Computed values

Q: What does MS-PBEl give for Heusler FeCo2Ge (Fm-3m) (uniaxially strained by +2.4% along [110])?
A: The net spin moment is 1.5 μB/atom.
Measurements on unstrained FeCo2Ge (full-Heusler, Fm-3m) find a saturation moment per atom of 1.425 μB.

Task: estimate the HSE06 result for isoferroplatinum (FePt3) (-0.8% isotropic strain within the (001) plane) (remark: not the ground state).
Answer: net spin moment 1.3 μB/atom
As measured, unstrained Fe0.25Pt0.75 (alloy, Fm-3m) has a saturation moment per atom of 0.94 μB (4.2 K, magnetization).

Task: estimate the PBEsol result for Cs2CoCl4F2 (I4/mmm).
Answer: net spin moment 0.1 μB/atom

Q: What does rev-vdW-DF2+U give for Ag2CrInO4 (C2/m) (remark: not the ground state)?
A: The net spin moment is 0.0 μB/atom.

Q: What does r2SCAN give for YBaCuFeO5 (P4mm) (+2% uniaxial strain along [001]) (remark: not the ground state)?
A: The net spin moment is 0.5 μB/atom.

Task: estimate the PBEsol result for Ni3In (Pm-3m).
Answer: net spin moment 0.2 μB/atom

Q: What does HSE06 give for Mn2CoSn (F-43m) (+2% isotropic strain within the (111) plane) (remark: doubtful: the run may have ended in a false, metastable or unconverged electronic or spin state)?
A: The net spin moment is 2.3 μB/atom.
Experimentally, unstrained Mn2CoSn (F-43m) has a saturation moment per atom of 0.745 μB (polycrystal, 5 K, SQUID).

Q: What does r2SCAN give for LaNi2 (Fd-3m) (cell parameters taken from LaRh2)?
A: The net spin moment is 0.0 μB/atom.